ordered RuGe0.5Si0.5 in P21, at p = 4.5 GPa | mBJ | theoretical band gap 0.2 eV; vs measured: RuGe0.5Si0.5 (alloy, P213) at ambient pressure: band gap = 0.2 eV (electrical transport)
ordered Ge0.25Si0.75O2 in C2/m | PBE+D3(BJ) | theoretical smallest direct gap 3.683 eV
F7HfInMn in Cmcm | PBE+U | lattice constant a 6.744 Å | lattice constant b 11.10 Å | lattice constant c 8.341 Å
AlFe2La3O9 in Cmmm | PET-OMat-S (machine-learned potential) | volume 12 Å³/atom
ordered Sn0.75Ge0.25O in Cm | rev-vdW-DF2 | volume 17 Å³/atom
AgAlGa in R-3m | PET-OMat-S (machine-learned potential) | shear modulus (Hill average) 9.61 GPa | Young's modulus (Hill average) 27.36 GPa | elastic constant C11 79.32 GPa | elastic constant C12 53.34 GPa | elastic constant C13 47.09 GPa | elastic constant C33 80.18 GPa
Ge4LuV in F222, with the lattice vectors of ScVGe4 | WC | density of states within about 0.2 eV of the Fermi level 0.411 states/eV per atom
In2GaAlSb4 in P3m1, +2.4% biaxial strain in the (0001) plane, other dimensions held | PET-MAD-S 1.6 (machine-learned potential) | lowest optical phonon at the zone centre (negative if imaginary) 31.70 cm⁻¹
O6PbSrTi2 in Fm-3m, (001) plane strained biaxially by +2% | GGA-PBEsol | density 6.572 g/cm³ | mean distance to the nearest neighbour 2.125 Å | shortest distance from O to its first shell of neighbours 1.931 Å | longest distance from O to its first shell of neighbours 1.995 Å | strain normal to the (001) plane -1.291 %
Pt4SiGe3 in Pm | SevenNet-l3i5 (machine-learned potential) | volume 17 Å³/atom
KLaO2 in R-3m | GGA-PBE | volume 19 Å³/atom; vs measured: volume = 18.49 Å³/atom (diffraction)
MoReTe4 in Cm, -1.5% uniaxial strain along [010] | r2SCAN+rVV10 | density of states within about 0.2 eV of the Fermi level 0.375 states/eV per atom
W3MoO12 in P4mm, at 4 GPa | GGA-PBE (remark: doubtful) | mean electron mass 0.23 m_e
lead dichloride, free-standing 2D crystal | HSE06@PBE | theoretical smallest direct gap 4.694 eV
AuCd4CuLi2 in R3m, with the lattice vectors of Li2AuAgCd4 | GGA-PBEsol | density of states within about 0.2 eV of the Fermi level 0.288 states/eV per atom
In2AlGaO6 in R3 | PBE+D3 | mean electron mass 0.21 m_e
ClGaInSb in P3m1, with the lattice vectors of InGaSbBr | GGA-PBE | density of states within about 0.2 eV of the Fermi level 0.264 states/eV per atom
AgPdAl2 in Fm-3m, on the lattice of LiPdAl2 | revPBE | density of states within about 0.2 eV of the Fermi level 0.198 states/eV per atom | mean Fermi velocity 12.86 10⁵ m/s
TaNb3Si3Ge in Pm, +2.4% uniaxial strain along [001] | r²SCAN | lattice constant a 4.990 Å | lattice constant b 3.352 Å | lattice constant c 7.826 Å | density 7.821 g/cm³ | mean distance to the nearest neighbour 2.590 Å | shortest distance from Ta to its first shell of neighbours 2.609 Å
In8SSeTe6 in Cmm2, at p = 2 GPa | r²SCAN | volume 30 Å³/atom
cubic perovskite lead metastannate in Pm-3m | revTPSS | mean electron mass 0.25 m_e
AlO6Sc3 in Cm | MACE-MPA-0 (machine-learned potential) | lowest optical phonon at the zone centre (negative if imaginary) 105.5 cm⁻¹
CoFePd in P3m1, uniaxial strain ∥ [0001]: +2%, transverse dimensions constant | MACE-MPA-0 (machine-learned potential) | energy relative to the unstrained cell 4.650 meV/atom | uniaxial stress, positive in tension 5.489 GPa
VWN2 in P-3m1 | GGA-PBEsol | elastic constant C13 204.5 GPa | elastic constant C33 867.3 GPa | elastic constant C44 289.4 GPa | Poisson's ratio (Hill average) 0.234 | longitudinal speed of sound in a polycrystal 7.730 km/s | transverse speed of sound in a polycrystal 4.553 km/s